{"formula": "Ag3NbS4", "sg": "P-43m", "xc": "DFT-r2SCAN", "powder d [pm/V]": 2.75, "largest d with pump and harmonic polarised alike [pm/V]": 3.76, "refractive index": 2.197, "Miller ratio [pm/V]": 0.049}
{"formula": "HfTiO4", "sg": "I41md", "xc": "DFT-r2SCAN", "powder d [pm/V]": 1.11, "largest d with pump and harmonic polarised alike [pm/V]": 2.72, "Miller ratio [pm/V]": 0.012}
{"formula": "ordered Mg0.5Cd0.5Te", "sg": "Pmn21, No. 31", "xc": "DFT-r2SCAN", "powder d [pm/V]": 16.0, "largest d with pump and harmonic polarised alike [pm/V]": 32.2, "Miller ratio [pm/V]": 0.128}
{"formula": "CuMg2InS4", "sg": "I-42m, No. 121", "xc": "DFT-r2SCAN", "powder d [pm/V]": 4.19, "largest d with pump and harmonic polarised alike [pm/V]": 5.72, "Miller ratio [pm/V]": 0.048}
{"formula": "CaIn2ZrO6", "sg": "R3, No. 146", "xc": "DFT-r2SCAN", "powder d [pm/V]": 1.56, "largest d with pump and harmonic polarised alike [pm/V]": 2.26, "Miller ratio [pm/V]": 0.050}
{"formula": "Ba2YAlS5", "sg": "Cmc21, No. 36", "xc": "DFT-r2SCAN", "powder d [pm/V]": 2.69, "largest d with pump and harmonic polarised alike [pm/V]": 4.33, "Miller ratio [pm/V]": 0.047}
{"formula": "KZn2(BO3)Br2", "sg": "R32, No. 155", "xc": "DFT-r2SCAN", "powder d [pm/V]": 0.44, "largest d with pump and harmonic polarised alike [pm/V]": 0.64, "Miller ratio [pm/V]": 0.117}
{"formula": "ordered BeSe0.5S0.5", "sg": "P-4m2, No. 115", "xc": "DFT-r2SCAN", "powder d [pm/V]": 2.66, "largest d with pump and harmonic polarised alike [pm/V]": 3.63, "Miller ratio [pm/V]": 0.034}
{"formula": "body-centered cubic Ag3PO4", "experiment": "refractive index = 1.975 (cubic H2_1, at 589 nm)", "xc": "DFT-r2SCAN", "powder d [pm/V]": 7.33, "largest d with pump and harmonic polarised alike [pm/V]": 10.0, "refractive index": 2.026, "Miller ratio [pm/V]": 0.245}
{"formula": "CaMg2SbAs", "sg": "P3m1, No. 156", "xc": "DFT-r2SCAN", "powder d [pm/V]": 10.6, "largest d with pump and harmonic polarised alike [pm/V]": 13.7, "Miller ratio [pm/V]": 0.026}
{"formula": "BaLaScO4", "sg": "I4mm", "xc": "DFT-r2SCAN", "powder d [pm/V]": 2.68, "largest d with pump and harmonic polarised alike [pm/V]": 3.21, "Miller ratio [pm/V]": 0.065}
{"formula": "NaLiB4O7", "sg": "Fdd2, No. 43", "xc": "DFT-r2SCAN", "powder d [pm/V]": 0.19, "largest d with pump and harmonic polarised alike [pm/V]": 0.35, "Miller ratio [pm/V]": 0.057}
{"formula": "ordered ZnSe0.5S0.5", "sg": "P-4m2, No. 115", "xc": "DFT-r2SCAN", "powder d [pm/V]": 12.7, "largest d with pump and harmonic polarised alike [pm/V]": 17.4, "Miller ratio [pm/V]": 0.109}
{"formula": "BaCu2SnSeS3", "sg": "P1, No. 1", "xc": "DFT-r2SCAN", "powder d [pm/V]": 56.3, "largest d with pump and harmonic polarised alike [pm/V]": 78.6, "Miller ratio [pm/V]": 0.256}
{"formula": "SrMg3SnN4", "sg": "Cm, No. 8", "xc": "DFT-r2SCAN", "powder d [pm/V]": 12.9, "largest d with pump and harmonic polarised alike [pm/V]": 24.3, "Miller ratio [pm/V]": 0.126}
{"formula": "Ag3MoO3F3", "sg": "R3", "xc": "DFT-r2SCAN", "powder d [pm/V]": 6.19, "largest d with pump and harmonic polarised alike [pm/V]": 8.41, "Miller ratio [pm/V]": 0.160}
{"formula": "Ba3B2N4", "sg": "P212121, No. 19", "xc": "DFT-r2SCAN", "powder d [pm/V]": 0.03, "largest d with pump and harmonic polarised alike [pm/V]": 0.04, "Miller ratio [pm/V]": 0.001}
{"formula": "Sr2Ta2O7", "sg": "Cmc21, No. 36", "xc": "DFT-r2SCAN", "powder d [pm/V]": 0.61, "largest d with pump and harmonic polarised alike [pm/V]": 0.96, "Miller ratio [pm/V]": 0.020}
{"formula": "Rb2TeSe2", "sg": "Cmc21", "xc": "DFT-r2SCAN", "powder d [pm/V]": 324, "largest d with pump and harmonic polarised alike [pm/V]": 540, "Miller ratio [pm/V]": 2.064}
{"formula": "K2Se2", "sg": "P-62m, No. 189", "xc": "DFT-r2SCAN", "powder d [pm/V]": 0.06, "largest d with pump and harmonic polarised alike [pm/V]": 0.09, "Miller ratio [pm/V]": 0.004}
{"formula": "Rb2LiPO4", "sg": "Cmc21", "xc": "DFT-r2SCAN", "powder d [pm/V]": 0.70, "largest d with pump and harmonic polarised alike [pm/V]": 1.03, "Miller ratio [pm/V]": 0.235}
{"formula": "ZnBeTe2", "sg": "Cm, No. 8", "xc": "DFT-r2SCAN", "powder d [pm/V]": 20.9, "largest d with pump and harmonic polarised alike [pm/V]": 30.4, "Miller ratio [pm/V]": 0.081}
{"formula": "ScAlSe3", "sg": "Ama2, No. 40", "xc": "DFT-r2SCAN", "powder d [pm/V]": 7.65, "largest d with pump and harmonic polarised alike [pm/V]": 13.7, "Miller ratio [pm/V]": 0.064}
{"formula": "MgCd2S3", "sg": "Imm2, No. 44", "xc": "DFT-r2SCAN", "powder d [pm/V]": 7.63, "largest d with pump and harmonic polarised alike [pm/V]": 10.5, "Miller ratio [pm/V]": 0.140}
{"formula": "VRhSn", "sg": "F-43m", "xc": "DFT-r2SCAN", "powder d [pm/V]": 276, "largest d with pump and harmonic polarised alike [pm/V]": 377, "refractive index": 5.464, "Miller ratio [pm/V]": 0.011}
{"formula": "ordered BeTe0.5Se0.5", "sg": "I-42d, No. 122", "xc": "DFT-r2SCAN", "powder d [pm/V]": 3.93, "largest d with pump and harmonic polarised alike [pm/V]": 5.36, "Miller ratio [pm/V]": 0.026}
{"formula": "brownmillerite-type Sr2In2O5", "xc": "DFT-r2SCAN", "powder d [pm/V]": 1.51, "largest d with pump and harmonic polarised alike [pm/V]": 2.52, "Miller ratio [pm/V]": 0.065}
{"formula": "Ba2WO3F4", "sg": "Cc, No. 9", "xc": "DFT-r2SCAN", "powder d [pm/V]": 1.27, "largest d with pump and harmonic polarised alike [pm/V]": 2.15, "Miller ratio [pm/V]": 0.161}
{"formula": "ordered GeTe0.25Se0.75", "sg": "Pmn21, No. 31", "xc": "DFT-r2SCAN", "powder d [pm/V]": 588, "largest d with pump and harmonic polarised alike [pm/V]": 1299, "Miller ratio [pm/V]": 0.024}
{"formula": "La2MgO2Se2", "sg": "P-4m2, No. 115", "xc": "DFT-r2SCAN", "powder d [pm/V]": 1.36, "largest d with pump and harmonic polarised alike [pm/V]": 1.85, "Miller ratio [pm/V]": 0.018}
{"formula": "sulvanite-type Cu3TaS4", "experiment": "Cu3TaS4 (P-43m): refractive index = 2.45 (film, at 477 nm, optical interference fringes)", "xc": "DFT-r2SCAN", "powder d [pm/V]": 5.66, "largest d with pump and harmonic polarised alike [pm/V]": 7.73, "refractive index": 2.411, "Miller ratio [pm/V]": 0.051}
{"formula": "AgP3Se6", "sg": "C2, No. 5", "xc": "DFT-r2SCAN", "powder d [pm/V]": 58.8, "largest d with pump and harmonic polarised alike [pm/V]": 113, "Miller ratio [pm/V]": 0.079}